At the DFT-r2SCAN level, B20 RuSi (-1.5% biaxial strain in the (001) plane) (remark: without LO-TO splitting) shows a highest-frequency Γ mode without LO–TO splitting of 456 cm^-1. At the MACE-MPA-0 (machine-learned potential) level, Cd6S5Se (space group P3m1) (remark: without LO-TO splitting) shows a highest-frequency Γ mode without LO–TO splitting of 272 cm^-1. According to DFT-PBE, InGa3P4 (space group Amm2) (remark: without LO-TO splitting) has a highest-frequency Γ mode without LO–TO splitting of 350 cm^-1. At the DFT-r2SCAN level, α-GeTe (space group R3m, No. 160) (+1.6% biaxial strain in the (11-20) plane) (remark: without LO-TO splitting) shows a highest-frequency Γ mode without LO–TO splitting of 161 cm^-1. Experiment gives unstrained GeTe (rhombohedral, R3m) a highest zone-centre phonon of 122 cm⁻¹ (A1 mode, Raman). According to PET-MAD-S 1.6 (machine-learned potential), ordered Ge₀.₂₅Si₀.₇₅ (space group R3m, No. 160) (+1.5% biaxial strain in the (0001) plane) (remark: without LO-TO splitting) has a highest-frequency Γ mode without LO–TO splitting of 480 cm^-1. Measurements on Ge0.25Si0.75 (diamond-type random alloy, Fd-3m) find a highest zone-centre phonon of 502 cm⁻¹ (film, 300 K, Raman scattering). According to DFT (LDA), ordered Sn₀.₂₅Si₀.₂₅Ge₀.₅ (space group P3m1, No. 156) (remark: without LO-TO splitting) has a highest-frequency Γ mode without LO–TO splitting of 355 cm^-1. According to MACE-MPA-0 (machine-learned potential), BaCdSnH2 (space group P3m1) (remark: without LO-TO splitting) has a highest-frequency Γ mode without LO–TO splitting of 1193 cm^-1. At the DFT-PBE level, YGaN₂ (space group R3̄m, No. 166) (on the lattice of YInN2) (remark: without LO-TO splitting) shows a highest-frequency Γ mode without LO–TO splitting of 481 cm^-1. According to SevenNet-l3i5 (machine-learned potential), Th₂Ag (space group I4/mcm, No. 140) (on the lattice of Th2In) (remark: without LO-TO splitting) has a highest-frequency Γ mode without LO–TO splitting of 120 cm^-1. At the MACE-MPA-0+D3(BJ) (machine-learned potential) level, PbSnO₃ (space group Cmcm, No. 63) (remark: without LO-TO splitting) shows a highest-frequency Γ mode without LO–TO splitting of 607 cm^-1. At the PBEsol+D3(BJ) level, ordered In₀.₅Ga₀.₅Sb (space group P3m1, No. 156) (remark: without LO-TO splitting) shows a highest-frequency Γ mode without LO–TO splitting of 218 cm^-1. According to SevenNet-0 (machine-learned potential), a 2D sheet of BiSbTe₃ (remark: without LO-TO splitting) has a highest-frequency Γ mode without LO–TO splitting of 157 cm^-1. According to MACE-MPA-0 (machine-learned potential), zinc-blende GaAs (space group F4̄3m, No. 216) (-3% biaxial strain in the (001) plane) (remark: without LO-TO splitting) has a highest-frequency Γ mode without LO–TO splitting of 258 cm^-1. When unstrained GaAs (F-43m) is measured, the highest zone-centre phonon is 268.2 cm⁻¹ (far-infrared ellipsometry). According to DFT-PBEsol, a 2D sheet of BiSbS₃ (remark: without LO-TO splitting) has a highest-frequency Γ mode without LO–TO splitting of 276 cm^-1. At the DFT-r2SCAN level, CsCl-type SrCd (remark: without LO-TO splitting) shows a highest-frequency Γ mode without LO–TO splitting of 103 cm^-1. At the PET-OMAD-S (machine-learned potential) level, BiBPAs (space group R3m, No. 160) (remark: without LO-TO splitting) shows a highest-frequency Γ mode without LO–TO splitting of 621 cm^-1. At the Stillinger-Weber (force field) level, CdHgSSe (space group P3m1) (-0.75% uniaxial strain along [11-20]) (remark: without LO-TO splitting) shows a highest-frequency Γ mode without LO–TO splitting of 359 cm^-1. According to DFT-PBEsol, GeSi₅ (space group P3m1, No. 156) (+1.5% biaxial strain in the (0001) plane) (remark: without LO-TO splitting) has a highest-frequency Γ mode without LO–TO splitting of 488 cm^-1. At the DFT-PBEsol level, MgSiNSb (space group P3m1, No. 156) (+2% uniaxial strain along [0001], other dimensions held) (remark: without LO-TO splitting) shows a highest-frequency Γ mode without LO–TO splitting of 849 cm^-1. According to Stillinger-Weber (force field), ordered Cd₀.₅Zn₀.₅S₀.₅Se₀.₅ (space group P3m1, No. 156) (-2.25% biaxial strain in the (0001) plane) (remark: without LO-TO splitting) has a highest-frequency Γ mode without LO–TO splitting of 439 cm^-1. According to MACE-MPA-0 (machine-learned potential), Fe₃Cu₅ (space group Pmm2, No. 25) (remark: without LO-TO splitting) has a highest-frequency Γ mode without LO–TO splitting of 239 cm^-1. According to DFT-PBEsol, Pb2HfTiO6 (space group I4mm) (at 5 GPa) (remark: without LO-TO splitting) has a highest-frequency Γ mode without LO–TO splitting of 842 cm^-1. According to DFT (LDA), In₃PAs₂ (space group I4̄m2, No. 119) (remark: without LO-TO splitting) has a highest-frequency Γ mode without LO–TO splitting of 305 cm^-1. According to PET-OMat-S (machine-learned potential), MnFe3B4 (space group Pm) (remark: without LO-TO splitting) has a highest-frequency Γ mode without LO–TO splitting of 756 cm^-1. At the DFT-r2SCAN level, ordered KAgSe₀.₅Te₀.₅ (space group P4mm, No. 99) (+2.4% uniaxial strain along [001]) (remark: without LO-TO splitting) shows a highest-frequency Γ mode without LO–TO splitting of 141 cm^-1. At the PBE+D3(BJ) level, MoSSe (space group P6₃mc, No. 186) (remark: without LO-TO splitting) shows a highest-frequency Γ mode without LO–TO splitting of 438 cm^-1. Experimentally, MoSSe (Janus 2H-type monolayer, P3m1) has a highest zone-centre phonon of 441 cm⁻¹ (monolayer, 298 K, Raman). According to DFT-PBEsol, Cd5S2Se2Te (space group I-4m2) (remark: without LO-TO splitting) has a highest-frequency Γ mode without LO–TO splitting of 263 cm^-1. According to DFT-PBEsol, Ca₆SnBiN₂ (space group Fm3̄m, No. 225) (remark: without LO-TO splitting) has a highest-frequency Γ mode without LO–TO splitting of 393 cm^-1. According to DFT-PBE, LiPbTiH₆ (space group F4̄3m, No. 216) (remark: without LO-TO splitting) has a highest-frequency Γ mode without LO–TO splitting of 1606 cm^-1. According to SevenNet-0+D3(BJ) (machine-learned potential), KScSn2O6 (space group Amm2) (remark: without LO-TO splitting) has a highest-frequency Γ mode without LO–TO splitting of 753 cm^-1. At the PBE+D3(BJ) level, CrO₃ (space group Ama2, No. 40) (-0.75% uniaxial strain along [001]) (remark: without LO-TO splitting) shows a highest-frequency Γ mode without LO–TO splitting of 1049 cm^-1. At the MACE-MPA-0 (machine-learned potential) level, B3 AlAs (-0.75% uniaxial strain along [111]) (remark: without LO-TO splitting) shows a highest-frequency Γ mode without LO–TO splitting of 333 cm^-1. In experiments on unstrained AlAs (zinc blende, F-43m), the highest zone-centre phonon is 363 cm⁻¹ (Raman).